Calculated properties

Within r2SCAN, from the optical spectrum, K4NbO4 (#114) (wavelength: 633, thickness: 10) is found to have a Drude plasma energy ħω_p of 1.98 eV.

HfTi4InGaC3 (#160) (spin-orbit: if heavy) was studied in the Boltzmann equation for a metal (on r2SCAN's electron-phonon coupling, with PBEsol's spin-orbit correction), where its phonon contribution to the electrical resistivity at room temperature equals 16.58 μΩ·cm, its phonon-limited resistivity at room temperature along the most conductive direction (r2SCAN, with any spin-orbit correction) equals 11.52 μΩ·cm, its maximum-to-minimum directional resistivity ratio from r2SCAN with any spin-orbit coupling correction equals 11.75, its electron MFP at room temperature (r²SCAN, incl. SOC correction if any) equals 12.8 nm, its Drude relaxation time at room temperature (r2SCAN, with any spin-orbit correction) equals 25.2 fs and its r2SCAN resistivity of a square wire of width 8 nm at room temperature, including any spin-orbit correction equals 20.2 μΩ·cm.

Cu3GaS4 (#17) was studied in DFT (r2SCAN), where its minimum plasma frequency over polarization directions equals 1.97 eV, its intermediate-to-maximum principal plasma frequency ratio equals 0.90, its solar absorptivity of a planar surface equals 52 %, its visible light transmittance of a film 10 nm thick equals 91 %, its −Re(ε)/Im(ε) at a wavelength of 633 nm equals 0.00 and its reflectivity R(λ = 633 nm) equals 3 %.

the Cd5P2I4 (20-21) surface (#157) was studied in r2SCAN+rVV10, where its surface energy per unit area equals 0.4 J m-2.

Within r2SCAN, with independent particles, HgGe5Si2As2 (#119) is found to have an extinction coefficient κ of the film at a wavelength of 365 nm of 2.08 and a real part of the film's complex refractive index at 365 nm of 4.10.

aluminium orthoborate (#182) was studied in hybrid DFT (HSE06), where its average volume per atom equals 8 Å3/atom. As measured, AlBO3 (R-3c) has a volume of 7.91 Å³/atom (diffraction).

Within DFT (r2SCAN), Ba4NiP2 (I-42d) is found to have a ρ of 4.83 g/cm3, a decomposition energy (negative if stable) of 110 meV/atom and a cohesive energy E_c of 3.58 eV/atom.

Within hybrid DFT (HSE06), CuBe3AlO5 (#160) is found to have a calculated direct band gap of 3.78 eV.